1. Hf₂SiGeO₈ in Cm: r2SCAN electron effective mass m* 0.75 m₀
2. CdGa₂O₄ in R3m: WC electron effective mass m* 0.20 m₀
3. Al₆Ga₂P₇Sb in Cm: PBE electron effective mass m* 0.26 m₀
4. 3R-MoSe₂: PBE+D3(BJ) electron effective mass m* 0.56 m₀ [measured: MoSe2 (1H monolayer, P63/mmc): electron mass 0.8 m_e (monolayer, temperature dependence of Shubnikov-de Haas oscillation amplitude)]
5. Sr2Bi2O4BrCl in Amm2: LDA electron effective mass m* 0.60 m₀
6. Na4SeSO8 in F222: r2SCAN electron effective mass m* 0.64 m₀
7. InGaS₂ in R3m, two-dimensional structure, 2 ML: LDA electron effective mass m* 0.20 m₀
8. SnSi₂Ge₃ in I4̄m2: GLLB-SC electron effective mass m* 0.07 m₀
9. Al4In2WO12 in P1: r2SCAN (remark: doubtful) electron effective mass m* 3.13 m₀
10. Al₇GaTe₄Se₄ in R3m: PBE+D3(BJ) electron effective mass m* 0.27 m₀
11. TlPbI₃ in Cmcm: PBEsol electron effective mass m* 0.32 m₀
12. W2Se3S in Cm, sheet, 1 layer: optB88-vdW (remark: doubtful) electron effective mass m* 0.48 m₀
13. Mo₂S₃Se in Pm: rev-vdW-DF2 (remark: doubtful) electron effective mass m* 0.64 m₀
14. InGaTe₂ in P6₃mc, two-dimensional structure, 3 ML: PBE+D4 electron effective mass m* 0.27 m₀
15. Hf₂ZrSnO₈ in Pm: PBEsol electron effective mass m* 0.44 m₀
16. Ge₂CO₂ in I4̄m2: PBE+D3(BJ) electron effective mass m* 0.28 m₀
17. Sc3AlGaN5 in Cmcm: r2SCAN electron effective mass m* 0.28 m₀
18. Cd₄ZnTe₅ in Imm2: PBE electron effective mass m* 0.06 m₀
19. Ba₃SrF₄Cl₄ in I4mm: PBE+D3(BJ) electron effective mass m* 0.60 m₀
20. Na₃CuO₂ in R3̄c: PBEsol+U electron effective mass m* 0.71 m₀
21. AlGa3B4N4As4 in P-6m2: mBJ electron effective mass m* 0.13 m₀
22. La₃Y₃Nb₂O₁₄ in C2: PBE (remark: doubtful) electron effective mass m* 1.64 m₀
23. AlInO₃ in R32: PBEsol electron effective mass m* 0.26 m₀
24. Ga₃AlN₂P₂ in Cm: PBEsol (remark: doubtful: the gap is so narrow that the bands may be inverted) electron effective mass m* 0.13 m₀
25. CrPS₄ in C2/m, two-dimensional structure, 2 ML: rev-vdW-DF2 electron effective mass m* 0.88 m₀
26. Sc₄InN₅ in Immm: LDA electron effective mass m* 0.30 m₀
27. Li₉BiSb₂ in Immm: WC (remark: doubtful) electron effective mass m* 0.36 m₀
28. Sb2S3 in C2/m: LDA electron effective mass m* 0.26 m₀
29. YScTa₂O₈ in P2: PBE (remark: doubtful) electron effective mass m* 1.79 m₀
30. MgSiO₃ in C2/m: PBEsol electron effective mass m* 0.39 m₀
31. InAl3O6 in Cm: PBE+D3(BJ) electron effective mass m* 0.33 m₀
32. Ga₂SeS, two-dimensional structure: RPBE electron effective mass m* 0.20 m₀